DFT results

[DD-RSH-CAM with spin-orbit coupling] N-melilite (N4O3Si3Y2): theoretical energy band gap = 5.0 eV
[r²SCAN] AlMn6Si (C2/m, No. 12), elements: metals: minimum swap energy ΔE_swap over pairs of unlike atoms = 0.30 eV
[r2SCAN+rVV10] Hg5Br2 (C2/m): volume = 28 Å^3/atom
[r2SCAN+rVV10] C2HfTi (R-3m, No. 166): incompressibility = 254 GPa
[r²SCAN] Ag3LiO2 (Ibam, No. 72): formation energy per atom = -0.7 eV per atom
[r²SCAN] HfNbSi (P4/nmm, No. 129), (111) facet: workfunction = 4.3 eV
[r²SCAN] Rb2S4Zn3 (Ibam, No. 72): volume = 24 Å^3/atom
[r2SCAN+rVV10] Ga2Se5 (C2/m), (001) surface: specific surface energy = 0.2 J/m2
[r2SCAN+rVV10] Bi2Ca2Se5 (P-3m1, No. 164): hydrogenic acceptor level depth E_A − E_V = 15.6 meV, effective Bohr radius of a hydrogenic acceptor = 18.4 Å, hydrogenic donor binding energy = 7.6 meV, a_B* of a hydrogen-like donor = 37.5 Å, static dielectric constant for point-charge screening = 25.7
[r²SCAN] CNb4Zn2 (Fd-3m, No. 227): formation energy per atom = -0.3 eV per atom
[r²SCAN] IrLa2LiO6 (P21/c, No. 14): ρ_calc = 7.73 g/cm^3, energy relative to competing phases = -37 meV per atom, atomisation energy per atom = 5.93 eV per atom
[r2SCAN+rVV10] MgZn2Te3 (Cc): total magnetic moment per atom = 0.0 Bohr magnetons per atom
[r²SCAN] CaGeO3 (C2/c, No. 15): rigidity modulus = 42 GPa, Young's modulus = 107 GPa; vs expt.: CaGeO3 (perovskite, Pnma): shear modulus 109 GPa (isotropic aggregate)
[vdW-DF-cx] SbPO4 (P21/m): ρ_calc = 4.46 g/cm^3, energy relative to competing phases = -68 meV per atom; vs expt.: density 4.45 g/cm³ (X-ray density)
[r²SCAN] spinel LiO4Ti2, (310) facet: workfunction = 3.3 eV
[r²SCAN] AlMo4V5 (P4/mmm, No. 123): ρ_calc = 7.69 g/cm^3, energy relative to competing phases = 33 meV per atom, atomisation energy per atom = 5.11 eV per atom, electronic density of states at the Fermi level N(E_F) = 0.54 per eV per atom
[HSE] wurtzite-derived Mg2N3Sb: formation energy per atom = -0.4 eV per atom
[r²SCAN] dolomite-type B2CaO6Sn: activation energy for electron hopping = 0.42 eV
[r²SCAN] As4Ga2MgSn (I-42m, No. 121): volume = 25 Å^3/atom
[r2SCAN+rVV10] BrI2V (C2/m, No. 12): rigidity modulus = 10 GPa, Young's modulus = 24 GPa
[a fit to the RPA's screening (on r2SCAN's bands)] InNb3O9 (P21, No. 4): screening wave vector = 1.40 Å⁻¹
[r²SCAN] HfTiAs (I4/mmm): formation energy per atom = -1.0 eV per atom
[r²SCAN] NiPr2Zn (Amm2, No. 38): volume = 24 Å^3/atom
[r²SCAN] B3Mn2 (Cmcm, No. 63), spin-restricted: ρ_calc = 6.33 g/cm^3, atomisation energy per atom = 5.11 eV per atom, electronic density of states at the Fermi level N(E_F) = 0.964 per eV per atom
[r2SCAN+rVV10] BaO3Zn2 (Immm, No. 71): theoretical minimum vertical gap between the valence and conduction bands = 2.62 eV
[r²SCAN] Hf5N6Nb (C2/m, No. 12), (10-1) facet: r2SCAN molecular adsorption energy of NH3 = -1.11 eV
[r²SCAN] CuMg4 (C2/m, No. 12): rigidity modulus = 17 GPa, Young's modulus = 45 GPa
[r2SCAN+rVV10] NbWSeS3 (Pm): ρ_calc = 6.44 g/cm^3, energy relative to competing phases = 27 meV per atom, atomisation energy per atom = 5.51 eV per atom, electronic density of states at the Fermi level N(E_F) = 0.38 per eV per atom
[r2SCAN+rVV10] Mg2Te3Zn (Cc, No. 9), Cl_i center (remark: may include the filling of a band): E_b of one added Cl atom = 0.00 eV
[r²SCAN] AlGa7Mg4N16Sn4 (I-4, No. 82), (101) facet (remark: may be polar): specific surface energy = 2.3 J/m2
[r2SCAN+rVV10] Pb4Sn11MoTe16 (I4/mmm): formation energy per atom = -0.3 eV per atom
[r2SCAN+U] pyrochlore Lu2O7V2: maximum local magnetic moment = 0.84 μB, magnetization = 0.19 T, energy of the lowest non-ferromagnetic order relative to the ferromagnetic state = 6 meV per magnetic atom; vs expt.: ordered moment 0.95 μB (powder, for V, 5 K, SQUID saturation moment per V), saturation moment per atom 0.169 μB (pyrochlore, 4.2 K)